LDA (VWN) predicts that BaY2O4 (Fd-3m) has an electron effective mass m* of 0.44 m₀.
r2SCANh predicts that tetragonal CaCuTeF (P4/nmm) ((001) biaxial strain, ε = -0.75%) has an average volume per atom of 19 Å3/atom.
mBEEF predicts that monoclinic K<sub>2</sub>AcSbSe<sub>4</sub> (P2/m) has a hole effective mass (harmonic mean over directions) of 0.990 m₀.
r2SCAN predicts that CuIn4Sb4S (R3m) (remark: without LO-TO splitting) has a highest Γ-point phonon frequency of 307 1/cm.
GW (G₀W₀@HSE06) gives triclinic LiAgCdSiSe<sub>3</sub>Te (P1) a computed E<sub>g</sub>^dir of 2.361 eV.
HISS gives tetragonal Li<sub>2</sub>RaGeSe<sub>4</sub> (I-42m) a computed band-gap energy of 2.8 eV.
PET-MAD-S 1.6 (machine-learned potential) gives Ge2Si (P3m1) an average volume per atom of 22 Å3/atom.
PBEsol gives tetragonal Rh<sub>2</sub>PtAl<sub>3</sub> (P4/mmm) (remark: doubtful: the cell is unstable against strain in DFT) an elastic constant C<sub>11</sub> of 192.2 GPa, an elastic constant C<sub>12</sub> of 275.6 GPa, an elastic constant C<sub>13</sub> of 152.6 GPa, an elastic constant C<sub>33</sub> of 334.7 GPa and an elastic constant C<sub>44</sub> of 106.6 GPa.
PBEsol+DMFT gives Heusler TiCo<sub>2</sub>Al ((001) biaxial strain, ε = +2.4%) a computed band-gap energy of 0.0 eV.
r2SCAN gives Tl2In3Cl2Br3 (Cm) (remark: doubtful) a hole effective mass (harmonic mean over directions) of 0.401 m₀.
SevenNet-0 (machine-learned potential) gives orthorhombic ordered Cs<sub>0.5</sub>Rb<sub>0.5</sub>S (Imm2) a bulk modulus K of 14 GPa.
r2SCAN+rVV10 predicts that trigonal VMn<sub>3</sub>Ge<sub>2</sub>C<sub>2</sub> (P3m1) has a magnetic moment of 0.8 μB per atom.
r2SCAN+SOC predicts that CaAg3B (P-6m2) has an average volume per atom of 18 Å3/atom.
r2SCAN predicts that tetragonal titanium orthosilicate (TiSiO<sub>4</sub>) (I-4) (+3% (001) biaxial strain, out-of-plane dimension fixed) has a computed band-gap energy of 4.2 eV.
HSE06 predicts that Cd3PbSe4 (Pmmm) has a mean density of states in a window of roughly ±0.2 eV centred on E<sub>F</sub> of 0.066 states/eV per atom.
PBEsol predicts that tetragonal Li<sub>3</sub>Zn (I4/mmm) has an average volume per atom of 16 Å3/atom.
rVV10 gives cubic krypton (Kr) (Pm-3n) (external pressure of 6 GPa) a lowest ω<sub>opt</sub>(Γ) (< 0 if imaginary) of 43.65 1/cm.
r2SCAN gives tetragonal Ga<sub>2</sub>SiSe (I-42d) ((100) biaxial strain, ε = -1%) (remark: without LO-TO splitting) a highest Γ-point phonon frequency of 414 1/cm.
r2SCAN+D3(BJ) gives trigonal Zr<sub>3</sub>SSe<sub>5</sub> (P3m1) an E<sub>form</sub> of -1.6 eV per atom.
MACE-MPA-0 (machine-learned potential) predicts that tetragonal Sr<sub>2</sub>Fe<sub>2</sub>OSe<sub>2</sub>F<sub>2</sub> (I4/mmm) (external pressure of 4 GPa) has a lowest ω<sub>opt</sub>(Γ) (< 0 if imaginary) of 23.63 1/cm.
PBEsol predicts that FeSi (Pm-3m) (-1% biaxial strain in the (110) plane) (remark: doubtful: the average over energy may be far from the value at the Fermi level itself, and can even change the other way) has a mean density of states in a window of roughly ±0.2 eV centred on E<sub>F</sub> of 0.339 states/eV per atom.
HSE06 predicts that tetragonal ZrIr<sub>2</sub>Zn (P4/mmm) ((110) biaxial strain, ε = +0.75%) has a computed band-gap energy of 0.0 eV.
HSE06 predicts that tetragonal SiGe<sub>4</sub>C (I-4m2) (external pressure of 3 GPa) has a lowest ω<sub>opt</sub>(Γ) (< 0 if imaginary) of 85.61 1/cm.
HSE06 predicts that trigonal KMgRhCl<sub>6</sub> (P312) has a computed band-gap energy of 3.6 eV.
LDA gives tetragonal HfIr<sub>2</sub>Ga (I4/mmm) ((001) biaxial strain, ε = -2.4%) a mean density of states in a window of roughly ±0.2 eV centred on E<sub>F</sub> of 0.310 states/eV per atom, an average electron speed at the Fermi level of 7.616 10⁵ m/s, an E<sub>strained</sub> − E<sub>unstrained</sub> of 18.28 meV atom⁻¹ and an average in-plane stress (σ<sub>xx</sub> + σ<sub>yy</sub>)/2 (tensile > 0) of -7.659 GPa.
r2SCAN gives orthorhombic Rh<sub>5</sub>Pt (Cmmm) an E<sub>form</sub> of 0.0 eV per atom.
PET-OMat-S (machine-learned potential) gives MgO2 (Pa-3) an average lattice thermal conductivity at 300 K of 28.69 W/mK and an isotropic average of the lattice thermal conductivity tensor at 300 K in the absence of isotopic disorder of 29.98 W/mK.
WC predicts that RbYS2 (R-3m) has a computed band-gap energy of 2.2 eV. Experimentally, RbYS2 (R-3m) has a band gap of 4.04 eV (doped, band edge in photoluminescence excitation).
r2SCAN+SOC predicts that MgAg2Zn (P4/mmm) has a mean density of states in a window of roughly ±0.2 eV centred on E<sub>F</sub> of 0.250 states/eV per atom.
r2SCAN gives rhombohedral Sc<sub>2</sub>MgO<sub>4</sub> (R3m) an E<sub>form</sub> of -3.5 eV per atom.
r2SCAN gives monoclinic In<sub>2</sub>SnBi<sub>2</sub> (C2/m) ((100) biaxial strain, ε = -0.5%) an average in-plane stress (σ<sub>xx</sub> + σ<sub>yy</sub>)/2 (tensile > 0) of -0.307 GPa.
MACE-MPA-0+D3(BJ) (machine-learned potential) gives trigonal GeBiTe<sub>3</sub> (P-31m) a G<sub>H</sub> of 15.29 GPa, a modulus of elasticity (Hill average) of 39.65 GPa, an elastic constant C<sub>11</sub> of 60.79 GPa, an elastic constant C<sub>12</sub> of 18.99 GPa, an elastic constant C<sub>13</sub> of 22.83 GPa and an elastic constant C<sub>33</sub> of 43.94 GPa.